Simulation summary

Al$_3$BNP$_3$ [Amm2] / MACE-MPA-0 (machine-learned potential) / bulk modulus B 101 GPa
InGa$_2$Sb$_3$ [Imm2] / PET-MAD-S 1.6 (machine-learned potential) / bulk modulus B 45 GPa
Mn$_2$FeCo$_2$Ni$_7$ [Pm] / MEAM (force field) / bulk modulus B 185 GPa
HfTiSn2S8 [C2/m] / MACE-MPA-0 (machine-learned potential) / bulk modulus B 46 GPa
ordered InP$_{0.5}$Sb$_{0.5}$ [R3m] / PET-OMAD-S (machine-learned potential) / bulk modulus B 50 GPa
ordered Cs$_{0.5}$Li$_{0.5}$Br [P4/nmm] / DFT-r2SCAN / bulk modulus B 16 GPa
Pt$_2$GeCO$_2$ [Pc] / DFT-PBEsol / bulk modulus B 107 GPa
AlP$_3$O$_9$ (aluminum metaphosphate) [Cc] / MACE-MPA-0 (machine-learned potential) / bulk modulus B 70 GPa
Hf$_2$TiNbO$_8$ [I$\bar{4}$m2] / MACE-MPA-0 (machine-learned potential) / bulk modulus B 254 GPa
rock-salt NbC [Fm-3m] / DFT-PBEsol / bulk modulus B 322 GPa; vs expt.: bulk modulus 296 GPa
BaCd11 [I41/amd] / SevenNet-0 (machine-learned potential) / bulk modulus B 40 GPa
β-MgCl2 [P-3m1] / PET-MAD-S 1.6+D3(BJ) (machine-learned potential) / bulk modulus B 26 GPa
CoAl$_2$ [P$\bar{3}$m1] / PET-OMat-S (machine-learned potential) / bulk modulus B 99 GPa
Cd$_2$HgS$_2$Se [Cm] / PET-MAD-S 1.6 (machine-learned potential) / bulk modulus B 54 GPa
TiPdSi$_2$ [P2$_1$/m] / PET-OMat-S (machine-learned potential) / bulk modulus B 138 GPa
cubic CaTiO3 [Pm-3m] / DFT (LDA) / bulk modulus B 208 GPa; vs expt.: CaTiO3 (Pnma): bulk modulus 175 GPa (ultrasonic interferometry)
VPtNi [Imm2] / PET-OMat-S (machine-learned potential) / bulk modulus B 222 GPa
Co$_3$Cu$_3$Cd$_2$N$_2$ [P$\bar{4}$m2] / MACE-MPA-0 (machine-learned potential) / bulk modulus B 139 GPa
Y$_2$Sc$_2$HfZrO$_{10}$ [Cm] / SevenNet-0 (machine-learned potential) / bulk modulus B 148 GPa
Cs₂NbSbW₂O₁₂ [C2/m] / PET-MAD-S 1.6+D3(BJ) (machine-learned potential) / bulk modulus B 121 GPa
CaBe$_2$AsP [C2/m] / PET-OMat-S (machine-learned potential) / bulk modulus B 74 GPa
Sc$_4$AlGa$_3$O$_{12}$ [R3] / SevenNet-l3i5 (machine-learned potential) / bulk modulus B 185 GPa
WCu$_5$ [P6$_3$22] / MACE-MPA-0 (machine-learned potential) / bulk modulus B 184 GPa
YLuO$_3$ [R3c] / DFT-PBE / bulk modulus B 146 GPa
Al$_3$As$_2$Sb [Imm2] / PET-OMAD-S (machine-learned potential) / bulk modulus B 61 GPa
CdIn$_2$Se$_2$S$_2$ [C2] / MACE-MPA-0+D3(BJ) (machine-learned potential) / bulk modulus B 35 GPa
Cd2Hg3SeTe4 [Imm2] / DFT-PBE / bulk modulus B 35 GPa
ZrTiSi2O8 [P1] / DFT-PBEsol / bulk modulus B 11 GPa
Zn$_2$GeSiN$_4$ [Pc] / PET-OMAD-S (machine-learned potential) / bulk modulus B 187 GPa
BiSb$_3$Se$_4$Te$_2$ [Pm] / PET-MAD-S 1.6+D3(BJ) (machine-learned potential) / bulk modulus B 34 GPa
CrTaO$_4$ (chromium tantalate) [Cmmm] / DFT-PBE / bulk modulus B 213 GPa; vs expt.: CrTaO4 (alloy, P42/mnm): bulk modulus 181 GPa
ZrNb$_2$ [Fmmm] / ADP (force field) (remark: doubtful: it relaxed to a cell whose proportions differ from the given one's by over 8%) / bulk modulus B 139 GPa